Computed values

* CaLa2SnN (P4/mmm): r2SCAN+rVV10 volume 25.4 Å^3/atom
* Nd2NCl3 (Pbcn): r2SCAN+rVV10 volume 23.8 Å^3/atom
* Ca4MnO5 (C2/m): r2SCAN+U volume 13.2 Å^3/atom
* NaBi5Ta4O18 (Cm): r2SCAN+rVV10 volume 13.2 Å^3/atom
* modified spinel cobalt orthosilicate: HSE06 volume 9.9 Å^3/atom; vs observed: volume 9.87 Å³/atom (diffraction)
* MgTi3Co4 (R-3m): r²SCAN volume 13.2 Å^3/atom
* La2Bi4O9 (C2): r²SCAN volume 16.9 Å^3/atom
* CsNa3Li12Ge4O16 (I4/m): r²SCAN volume 11.2 Å^3/atom
* YTc4P2 (Cmmm): r²SCAN volume 15.5 Å^3/atom
* Y12Ni6Pb (Im-3): r2SCAN+rVV10 volume 24.1 Å^3/atom
* MnNi12Sb3 (P4/mmm): r²SCAN volume 12.2 Å^3/atom
* Al3BN4 (Cm): r²SCAN volume 9.3 Å^3/atom
* CoCu3Al4 (P4/mmm): r²SCAN volume 12.5 Å^3/atom
* Ni16Ti7SnO32 (P-43m): HSE06 volume 10.4 Å^3/atom
* tau-boride Zr2Co21B6: r²SCAN volume 10.1 Å^3/atom; vs observed: volume 10.26 Å³/atom (diffraction)
* BaSrPrNbO6 (P-1): r2SCAN+rVV10 volume 15.4 Å^3/atom
* Sr2Y2Hf2O9 (P-3c1): HSE06 volume 14.4 Å^3/atom
* LaIn3Al8Sb12 (P1): HSEsol volume 30.4 Å^3/atom
* Zr3BiTe (P4/nmm): r²SCAN volume 26.9 Å^3/atom
* Ti2NbC3 (P-3m1): r²SCAN volume 10.5 Å^3/atom
* MgZrIn2 (I4/mmm): r2SCAN+rVV10 volume 21.8 Å^3/atom
* Ca2NiCoSi4O12 (C2): r2SCAN+U volume 11.0 Å^3/atom
* TiSn2O6 (P42/mnm): r²SCAN volume 11.6 Å^3/atom
* brannerite-type cobalt metavanadate: r2SCAN+U+rVV10 volume 10.8 Å^3/atom; vs observed: CoV2O6 (C2): volume 11.12 Å³/atom (diffraction)
* CaLaMgTaO6 (Pc): HSE06 volume 12.3 Å^3/atom
* rock-salt rubidium iodide (Fm-3m): r²SCAN volume 50.7 Å^3/atom; vs observed: volume 49.47 Å³/atom (diffraction)
* K2MgGeTe4 (I-42m): r2SCAN+rVV10 volume 32.5 Å^3/atom
* CaGa2I6 (R3): r2SCAN+rVV10 volume 39.7 Å^3/atom
* LaMgNi8B2 (P6/mmm): r²SCAN volume 12.1 Å^3/atom
* PbCd23Be6Se30 (P1): HSEsol volume 25.4 Å^3/atom
* delafossite silver aluminate (R-3m): r²SCAN volume 11.0 Å^3/atom; vs observed: AgAlO2 (P63/mmc): volume 11.09 Å³/atom (diffraction)
* titanium niobium oxide (Cm): HSE06 volume 13.2 Å^3/atom